Computed values

With HSE06, we obtain for ordered Mg0.5Cd0.5SiAs2 in I-4 (+1.2% uniaxial strain along [110]) a calculated minimum direct energy gap of 1.829 eV.

Calculations on Pb3O4 in Pbam (+1.5% biaxial strain in the (100) plane) with M06-SX yield a calculated minimum direct energy gap of 2.884 eV.

With HSE06, we obtain for LaTeO3F in P-1 (+1% uniaxial strain along [100]) a calculated minimum direct energy gap of 5.119 eV.

With HSE06, we obtain for defect chalcopyrite CdIn2Te4 in I-4 a calculated minimum direct energy gap of 1.646 eV. As measured, CdIn2Te4 (I-4) has a smallest direct gap of 1.25 eV.

With HSE06, we obtain for CsAuMgTe2 in Cmme a calculated minimum direct energy gap of 3.184 eV.

Calculations on H in I4/mmm with HISS yield a calculated minimum direct energy gap of 12.09 eV. In experiments on H2 (solid, P63/mmc), the optical gap is 11.1 eV (solid hydrogen, absorption edge, approximate).

With HSE06, we obtain for monoclinic Ba2BiTaO6 (+3% biaxial strain in the (100) plane) a calculated minimum direct energy gap of 3.483 eV. Measurements on Ba2BiTaO6 (R-3) find a band gap of 3.2 eV (film, 40 nm, optical absorption).

With vdW-DF3-opt2, we obtain for La2InSbTe6 in Cm a calculated minimum direct energy gap of 0.728 eV.

With DD-PBE0, we obtain for SrZnP in C2/m a calculated minimum direct energy gap of 1.359 eV.

With HSE06, we obtain for BaSrAuAs in F-43m a calculated minimum direct energy gap of 1.278 eV, a reciprocal of the direction-averaged inverse hole effective mass of 0.226 m0, a Voigt–Reuss–Hill shear modulus of 23.21 GPa, an aggregate Young's modulus Y (VRH) of 58.38 GPa, an elastic tensor component C11 of 88.24 GPa and an elastic tensor component C12 of 16.15 GPa.

Calculations on 33R-SiC in R3m (+0.5% biaxial strain in the (11-20) plane) with HSE06 yield a calculated minimum direct energy gap of 4.103 eV. Experiment gives unstrained SiC (3C, F-43m) a smallest direct gap of 6.0 eV (298 K).

Calculations on KRhSe2 in R-3m with WC yield a calculated minimum direct energy gap of 0.867 eV.